Benchmark for cubic perovskite LiBaF3

### C12
| source | value | notes |
|---|---|---|
| DFT (PBEsol) | 49.08 GPa | calculated |
| DFT (r2SCAN) | 49.8 GPa | calculated |
| SevenNet-0+D3(BJ) (machine-learned potential) | 41.8 GPa | calculated |
| PBE+D3 | 44.2 GPa | calculated |
| expt. | 46.5 GPa | - |

### Longitudinal speed of sound
| source | value | notes |
|---|---|---|
| DFT (PBEsol) | 5.151 km/s | calculated |
| PBE+D3 | 4.986 km/s | calculated |
| SevenNet-0+D3(BJ) (machine-learned potential) | 4.806 km/s | calculated |
| DFT (r2SCAN) | 5.25 km/s | calculated |
| expt. | 5.082 km/s | cubic, 293 K, Hill average of single-crystal elastic constants, ultrasonic pulse |

### Shear modulus
| source | value | notes |
|---|---|---|
| DFT (r2SCAN) | 49 GPa | calculated |
| PBE+D3 | 43.08 GPa | calculated |
| SevenNet-0+D3(BJ) (machine-learned potential) | 38.51 GPa | calculated |
| DFT (PBEsol) | 47.75 GPa | calculated |
| expt. | 45.78 GPa | single crystal, 293 K, Hill average of single-crystal constants, ultrasonic pulse |
| expt. | 45.9 GPa | Voigt average of measured elastic constants |